Q: What does r²SCAN give for Ti2Co5NiAl4 (I4/mmm, #139) (+1.5% uniaxial strain along [001], other dimensions held)?
A: The mean distance to the nearest neighbour is 2.494 Å, the shortest distance from Ti to its first shell of neighbours is 2.493 Å and the longest distance from Ti to its first shell of neighbours is 2.518 Å.

Q: What does r²SCAN give for Cu2CdSnSe4 (Ama2, #40)?
A: The energy of formation is -0.38 eV/atom.

Q: What does PET-OMat-S (machine-learned potential) give for CsTlMnCl4Br2 (I-4m2, #119)?
A: The energy of formation is -1.32 eV/atom.

Q: What does LDA give for Cu2CdPbSeS3 (P1)?
A: The density of states within about 0.2 eV of the Fermi level is 0.329 states/eV per atom.

Task: estimate the r2SCAN+D3(BJ) result for C16H11N3 (P-1, #2) (at 3 GPa).
Answer: volume 8.2 Å³/atom
Measurements on C16H11N3 (P-1) at ambient pressure find a volume of 9.89 Å³/atom (293 K, diffraction).

Task: estimate the r²SCAN result for Ag2Cu3In5 (P3m1, #156) (on the lattice of Ni2Cu3In5) (remark: doubtful).
Answer: density of states within about 0.2 eV of the Fermi level 0.313 states/eV per atom

Q: What does SevenNet-l3i5 (machine-learned potential) give for MnSn2 (I4/mcm, #140) (+2.4% uniaxial strain along [001])?
A: The volume is 20.1 Å³/atom.
In the lab, unstrained MnSn2 (I4/mcm) shows a volume of 19.94 Å³/atom (157 K, diffraction).

Q: What does BEEF-vdW give for AgIn2Sb (P4/mmm)?
A: The volume is 28.5 Å³/atom.